Simulation summary

[BEEF-vdW] NaCaLuH6 (P-6, No. 174), +0.8% biaxial strain in the (11-20) plane: calculated band gap = 3.43 eV
[HSE06] Ta2Se3 (P21/m, No. 11), +0.5% uniaxial strain along [100]: calculated band gap = 0.00 eV
[sX-LDA] LaLi3Al2 (P6/mmm, No. 191), +0.5% uniaxial strain along [11-20]: calculated band gap = 0.00 eV
[WC] AlSb (Cmcm, No. 63): calculated band gap = 0.00 eV [experiment: AlSb (cubic, F-43m): band gap = 1.62 eV (298 K)]
[LDA] TaNiGa (P-62m): calculated band gap = 0.00 eV
[LDA] CaMgAg2Au3 (C2, No. 5): calculated band gap = 0.00 eV
[r2SCAN+SOC] TiPdGe (P-62m, No. 189), +2.4% uniaxial strain along [0001]: calculated band gap = 0.00 eV
[PBEsol] Nb3MoN3 (Immm, No. 71): calculated band gap = 0.00 eV
[PBEsol] Co3N (P6322), -1.5% biaxial strain in the (11-20) plane, other dimensions held: calculated band gap = 0.00 eV
[HISS] D022 NbAl3, +1.5% shear strain between [100] and [001]: calculated band gap = 0.00 eV [experiment: unstrained NbAl3 (tI8 (Al3Ti type), I4/mmm): band gap = 0 eV (a metal, no gap)]
[rev-vdW-DF2] SnV2S5Te (P3m1, No. 156), +1% biaxial strain in the (0001) plane: calculated band gap = 0.00 eV
[HISS] MgZn3Po4 (P-43m, No. 215): calculated band gap = 1.06 eV
[B3LYP] Ca4SnSiO8 (Cmmm, No. 65), on the lattice of Ca4SiGeO8: calculated band gap = 6.38 eV
[r²SCAN] MgSc2Ni (P4/mmm, No. 123): calculated band gap = 0.00 eV
[HSE06] PrSCl (P4/nmm): calculated band gap = 1.70 eV
[mBEEF] SrBiSeS (R3m, No. 160): calculated band gap = 0.00 eV
[DD-r2SCANH] Sc2VPO8 (I-4m2, No. 119), at 3 GPa: calculated band gap = 5.37 eV [experiment: ScV0.5P0.5O4 (alloy, I41/amd) at ambient pressure: band gap = 3.46 eV (295 K, diffuse reflectance)]
[HSE12+SOC] La12Zn3Al (P4/mmm, No. 123): calculated band gap = 0.00 eV
[optPBE-vdW] VPtAl (P63/mmc), no spin: calculated band gap = 0.00 eV
[evGW0@r2SCAN] La2ScGaO6 (C2/m, No. 12), on the lattice of La2ScAlO6: calculated band gap = 5.95 eV
[TM] W3Pt (Pm-3n, No. 223), -1% biaxial strain in the (001) plane: calculated band gap = 0.00 eV
[r²SCAN] Ca2Au4Zn3Ga (P-4m2, No. 115), -4.5% uniaxial strain along [110], other dimensions held: calculated band gap = 0.00 eV
[DD-RSH-CAM] MgO (Pm-3m, No. 221), at 8 GPa: calculated band gap = 6.32 eV [experiment: MgO (Fm-3m) at ambient pressure: band gap = 7.7 eV (approximate)]
[MS-B86bl] InCrO2 (C2/m, No. 12), +1.5% biaxial strain in the (010) plane: calculated band gap = 0.00 eV